{"formula": "ScSbSe3", "sg": "P2_1/m, No. 11", "case": "+1.6% biaxial strain in the (001) plane", "xc": "DD-r²SCANH", "calculated band gap [eV]": 1.31}
{"formula": "KCdCrBr6", "sg": "P312", "case": "-0.5% biaxial strain in the (0001) plane", "xc": "HSE06", "net moment [μB per atom]": 0.33}
{"formula": "AgW2Ta", "sg": "Fm-3m, No. 225", "xc": "r2SCAN", "lattice constant a [Å]": 6.442, "density [g/cm³]": 16.31, "mean distance to the nearest neighbour [Å]": 2.789}
{"formula": "C2H8FN4O4P", "sg": "Cc", "case": "-2.4% uniaxial strain along [001], other dimensions held", "xc": "HSE06+D3", "remark": "doubtful", "hole mass (harmonic mean over directions) [m_e]": 8.635}
{"formula": "RhMnAsO", "sg": "Pmmn, No. 59", "case": "spins parallel", "xc": "r2SCAN", "calculated band gap [eV]": 0.00}
{"formula": "AuBiOS", "sg": "Cmme", "xc": "GAM", "volume [Å³ per atom]": 19.9}
{"formula": "orpiment (As2S3)", "sg": "P21/c", "case": "-1.2% uniaxial strain along [001]", "xc": "MACE-MPA-0+D3(BJ) (machine-learned potential)", "volume [Å³ per atom]": 22.5, "experiment": "unstrained As2S3 (P21/c): volume = 23.38 Å³/atom (diffraction)"}
{"formula": "Ti3Ni3Ge2Si", "sg": "Imm2", "case": "on the lattice of Ti3Pt3Ge2Si", "xc": "r2SCAN", "remark": "doubtful", "mean electron mass [electron masses]": 1.04}